PbRuO4 (space group P-421m), (100) surface, 9.5 Å film by LDA (remark: doubtful: it includes the strain energy of another functional's geometry) → specific surface energy 0.71 J/m2
GeSiTi (space group C2/c), (001)-oriented surface, 8.6 Å thick film by PBE → workfunction 3.86 eV
ordered Sc0.5Al0.5N (space group P4/mmm) by MACE-MPA-0 (machine-learned potential) → G_Hill 152.6 GPa, E_VRH 373.1 GPa, ScN–AlN mixing energy (Fm-3m endmembers as reference) 198.2 meV/atom, VRH Poisson's ratio 0.223, longitudinal acoustic velocity (polycrystalline average) 10.28 km/s, transverse sound velocity vt of the polycrystalline aggregate 6.135 km/s
ScGe (space group Cmcm), (001) surface, 16.8 Å film by PBEsol → workfunction 3.73 eV
Sc3In2GaN6 (space group C2/m) by PBE (remark: doubtful) → effective mass of electrons 0.65 m_0
GeSc2Se2Te2 (space group Imm2) by PET-OMat-S (machine-learned potential) → mean atomic volume 26.9 Å³ per atom
theta-Al2O3, (110)-oriented surface, 11.4 Å thick film by HSE06@PBE → calculated E_gap 5.04 eV [measured: bulk Al2O3 (θ, C2/m): band gap = 7.4 eV]
ordered GaAs0.75Sb0.25 (space group Cm), (010)-oriented surface, 10.2 Å thick film by PBEsol → ionization energy 4.97 eV
GaIrLi2 (space group F-43m), substitutional Hg on the Ga site (Hg_Ga), sublattice concentration 1/8 by PBEsol → average DOS within approximately ±0.4 eV of the Fermi level 0.288 states/eV per atom
Ge5Si (space group R3), substitutional As on the Si site (As_Si) (site 2 of 2), sublattice concentration 1/4 by PBE → cell parameter a 7.034 Å, c lattice constant 19.86 Å, doped-site bond distance d_avg, averaged over the 4 nearest neighbours 2.552 Å, relative change in mean atomic volume 1.591 %
CNTi2 (space group P-3m1), neutral Ti vacancy defect (Vac_Ti) (next to 3 C and 3 N), vs. pure elements, 48 atoms/cell by SevenNet-l3i5 (machine-learned potential) → defect formation energy 6.08 eV
In3Al2GaZn3O12 (space group Cm) by PBE (remark: doubtful) → orientationally averaged effective hole mass (harmonic average) 1.551 m_0
hcp Sc (space group P63/mmc), (10-10)-oriented surface, 14.4 Å thick film by LDA → average DOS within approximately ±0.2 eV of the Fermi level 2.034 states/eV per atom
V2MnFe (space group P4/mmm) by PBEsol → cell parameter a 2.839 Å, c lattice constant 5.651 Å
ScAlO3 (space group R3c), neutral Al vacancy, 40-atom cell by PBEsol → average outward breathing displacement of the defect's nearest neighbours 0.162 Å, largest displacement magnitude among host-lattice atoms 0.285 Å
CoIrNi2Si8 (space group C2/m) by LDA → mean atomic volume 13.2 Å³ per atom
MnPtS4, 2D sheet by LDA → net magnetic moment μ 0.50 Bohr magnetons per atom
B6PtRh5 (space group R32), neutral B self-interstitial (B_i), vs. pure elements, 24 atoms/cell by r2SCAN (remark: doubtful: it includes the strain energy of another functional's geometry) → defect formation energy 3.33 eV
O2Sn, thin (100)-oriented layer, with a thickness of about 12 Å by PBEsol → ionization energy 8.07 eV
BCo (space group Pnma) by SevenNet-0 (machine-learned potential) → mean atomic volume 7.7 Å³ per atom [measured: volume = 7.86 Å³/atom (diffraction)]
Sc2S2Se (space group I-4m2) by PET-OMAD-S (machine-learned potential) → ΔHf -1.65 eV per atom
α-PbO2-type GeO2, (100)-oriented surface, 4.3 Å thick film by PBE → ionization energy 8.09 eV
AsIMo (space group P63mc), neutral I on the Mo site (I_Mo), 24-atom simulation cell by rev-vdW-DF2 → calculated occupied-unoccupied gap 0.000 eV
Ge2Hf3 (space group P4/mbm), (100)-oriented surface, 3.5 Å thick film by PET-OMat-S (machine-learned potential) → specific surface energy 2.08 J/m2
SbAs (space group R3m), (11-20) surface, 14.2 Å film by PBEsol → specific surface energy 0.52 J/m2
NaHg (space group Cmcm) by LDA → average DOS within approximately ±0.2 eV of the Fermi level 0.392 states/eV per atom
Al2In (space group P-3m1), (10-10)-oriented surface, 15.9 Å thick film by PBEsol → average DOS within approximately ±0.2 eV of the Fermi level 0.430 states/eV per atom
Al2As5Ga2In (space group Cm), (010)-oriented surface, 6.2 Å thick film by PBE → average nearest-neighbor distance 2.493 Å, geometric slab thickness excluding atomic radii 4.789 Å, closest atom–atom distance 2.451 Å
CdS2Se2Zn3 (space group Cm), substitutional Cu on the Zn site (Cu_Zn) (next to 4 Se), (11-20) biaxial strain ε∥ = +2.4% (ordered-cell indexing), 1 of 12 sublattice sites by PBEsol (remark: doubtful) → net spin magnetization integrated over the cell 0.098 Bohr magnetons, maximum spin magnetic moment on a single atom 0.031 Bohr magnetons
NbS3SeW (space group P3m1), substitutional Fe on the Nb site (Fe_Nb), sublattice concentration 1/4 by GFN1-xTB (tight binding) → average DOS within approximately ±0.4 eV of the Fermi level 0.317 states/eV per atom
zinc-blende AlP (space group F-43m), (110) surface, 11.6 Å film by rSCAN (remark: doubtful: it includes the strain energy of another functional's geometry) → specific surface energy 1.04 J/m2
N2NbZr (space group Pmma), neutral N vacancy defect (Vac_N) (next to 2 Nb and 4 Zr), 32-atom simulation cell by revTPSS → average DOS within approximately ±0.4 eV of the Fermi level 0.403 states/eV per atom